Simulation summary

Fe<sub>3</sub>O<sub>6</sub>V in No. 73
functional: r2SCAN+U
shear modulus: 83 GPa
Young's modulus: 219 GPa

Fe<sub>8</sub>O<sub>18</sub>Ti<sub>3</sub> in No. 143
functional: r2SCAN+U
calculated band gap: 2.26 eV

LuNi3H in Pm-3m
functional: r2SCAN
density: 10.65 g/cm³
energy above competing phases: 143 meV/atom
cohesive energy: 4.40 eV/atom
states at Fermi level: 0.22 per eV per atom

AlCr<sub>3</sub>Fe<sub>5</sub>NNi<sub>3</sub>O<sub>15</sub> in No. 8
functional: r2SCAN
calculated least direct gap: 1.13 eV

AlCr<sub>2</sub>SnTi<sub>4</sub> in No. 122
functional: r2SCAN
density: 5.51 g/cm³
energy above competing phases: 11 meV/atom
cohesive energy: 4.35 eV/atom
states at Fermi level: 0.46 per eV per atom

B<sub>3</sub>N<sub>6</sub>Ra<sub>4</sub>Rb in No. 229
functional: r2SCAN, harmonic
lowest optical phonon at Γ (negative if imaginary) by r2SCAN: 19 cm⁻¹
highest phonon at Γ without the LO shift by r2SCAN: 1654 cm⁻¹
lowest phonon among the waves that double the cell (negative if imaginary) by r2SCAN: -21 cm⁻¹
most imaginary phonon (negative, or 0 if there is none) by r2SCAN: -21 cm⁻¹
top of the phonon spectrum by r2SCAN: 1703 cm⁻¹

NaMgIrH6 in P4/nmm
functional: r2SCAN
energy of formation: -0.48 eV/atom

CuFeO<sub>5</sub>Sc<sub>2</sub> in No. 51
functional: r2SCAN+U
gain of a spin spiral over the lowest collinear order: 0.0 meV per magnetic atom
angle from collinear of the spiral's nearest spins that turn: 0.00 °
twist of the spin spiral: 0 ° per nm

MnS2 in Pnnm, no spin
functional: r2SCAN+rVV10
volume: 13.6 Å³/atom
measured: MnS2 (Pa-3): volume = 18.76 Å³/atom (diffraction)

Fe<sub>4</sub>GaNiPt<sub>2</sub> in No. 139, (112) slab
functional: r2SCAN
surface energy: 2.14 J/m2

AgInS2 in Pna21, (110) surface
functional: r2SCAN
surface energy: 0.43 J/m2

ScWP2 in P1
functional: r2SCAN+rVV10
states at Fermi level: 0.28 per eV per atom

F<sub>6</sub>HNaTi in No. 2
functional: r2SCAN
density: 2.43 g/cm³
energy above competing phases: 46 meV/atom
cohesive energy: 4.56 eV/atom

Co<sub>7</sub>Cr<sub>4</sub>Ga<sub>3</sub> in No. 166
functional: r2SCAN
bulk modulus: 219 GPa

Al<sub>2</sub>Te<sub>3</sub> in No. 12, ISPIN = 1
functional: r2SCAN+rVV10
volume: 33.3 Å³/atom

Mn<sub>3</sub>MoN<sub>4</sub> in No. 164
functional: r2SCAN
net moment: 0.00 μB/atom

arsenopyrite-type CoSb<sub>2</sub>
functional: r2SCAN+rVV10
calculated band gap: 0.00 eV
measured: band gap = 0.17 eV (thermal gap)

CaMnO<sub>4</sub>Se in No. 123
functional: r2SCAN+U
volume: 17.0 Å³/atom

MoO<sub>6</sub>Sr<sub>2</sub>Ta in No. 87
functional: r2SCAN
calculated band gap: 0.71 eV

CrSiZr in No. 189, ISPIN = 1
functional: r2SCAN
energy of formation: -0.45 eV/atom

Pd2In in Pnma
functional: r2SCAN+rVV10
density: 11.15 g/cm³
energy above competing phases: -12 meV/atom
cohesive energy: 4.42 eV/atom
states at Fermi level: 0.41 per eV per atom

Pd<sub>2</sub>Si<sub>2</sub>TiV in No. 11, (210) slab
functional: r2SCAN
work function: 4.65 eV

O<sub>4</sub>TiW in No. 4
functional: r2SCAN
bulk modulus: 230 GPa

CaCl<sub>6</sub>Gd<sub>2</sub>KLaO<sub>5</sub>Y<sub>2</sub> in No. 8
functional: r2SCAN
volume: 23.7 Å³/atom